DFT results

Calculations on Ba₂Mn₂OSb₂ (P6₃/mmc) (ε = -1.5% along [0001], all other strain components zero) with DFT-PBE yield a total magnetic moment per atom of 1.39 μ_B/atom.

Calculations on Cu₂NiSnS₄ (copper nickel tin sulfide) (I4̄) ((001) in-plane biaxial strain of -2.25%, no out-of-plane cell relaxation) with DFT-PBEsol yield a total magnetic moment per atom of 0.00 μ_B/atom.

Calculations on Mn₂O₆ScY (P3̄m1) with DFT-PBE (remark: not the ground state) yield a total magnetic moment per atom of 0.80 μ_B/atom.

Calculations on Cs₂F₆TlV (Fm3̄m) with DFT (LDA) yield a total magnetic moment per atom of 0.20 μ_B/atom.

With AM05, we obtain for Co3PdPt3 (R3) a total magnetic moment per atom of 1.01 μ_B/atom.

Calculations on FeMn₂Te₃ (R32) (-0.75% (0001) biaxial strain) with DFT (LDA) yield a total magnetic moment per atom of 1.55 μ_B/atom.

Calculations on Ti6Co16Ge7 (Fm-3m) with DFT-PBE yield a total magnetic moment per atom of 0.00 μ_B/atom.

Calculations on NiO (nickel oxide) (Fm3̄m) with DFT-PBE (remark: not the ground state; doubtful) yield a total magnetic moment per atom of 0.88 μ_B/atom.

With WC, we obtain for Ru2CoRh (Pmm2) (remark: not the ground state) a total magnetic moment per atom of 0.23 μ_B/atom.

With DFT-PBEsol, we obtain for MnZn₃ (Pm3̄m) (remark: not the ground state) a total magnetic moment per atom of 0.60 μ_B/atom.

With WC, we obtain for CoFeNiPt (Pmmm) ((001) in-plane biaxial strain of +1.5%, no out-of-plane cell relaxation) a total magnetic moment per atom of 1.43 μ_B/atom. Measurements on unstrained Fe0.25Co0.25Ni0.25Pt0.25 (alloy, Fm-3m) find a saturation moment per atom of 1.464 μB (magnetization isotherm at 50 K).

With DFT-PBE, we obtain for briartite (Cu₂FeGeS₄) a total magnetic moment per atom of 0.47 μ_B/atom.

Calculations on CaO₆PbRu₂ (I4̄2m) (lattice fixed to that of SrPbRu₂O₆) with DFT-PBEsol yield a total magnetic moment per atom of 0.29 μ_B/atom.

Calculations on CoLa₂Ni₇Zn₂ (P6̄m2) (+1% (0001) biaxial strain) with DFT-PBEsol yield a total magnetic moment per atom of 0.14 μ_B/atom.

Calculations on F₆MnNaPb (P321) with DFT-r2SCAN yield a total magnetic moment per atom of 0.45 μ_B/atom.

With DFT-PBE, we obtain for AsCrPt (P6̄2m) (lattice fixed to that of CrNiAs) a total magnetic moment per atom of 0.96 μ_B/atom.